Calculated properties

hexagonal CuSe, +0.8% uniaxial strain along [0001] / DFT-PBEsol / V/N: 19.7 Å3/atom [experiment: unstrained CuSe (P63/mmc): volume = 19.31 Å³/atom (diffraction)]
WTa3S3Se5 (Pm) / PBE+D3(BJ) / Ta-site bond length averaged over the 6 nearest neighbours: 2.533 angstrom